With HSE, we obtain for HgZnSSe (#17) a cell volume per atom of 24 A^3/atom.

In experiments on MgGeO3 (C2/c), the volume is 10.88 Å³/atom (293 K, diffraction). With rigid-ion Morse (force field), we obtain for CaIrO3-type magnesium metagermanate a cell volume per atom of 9 A^3/atom.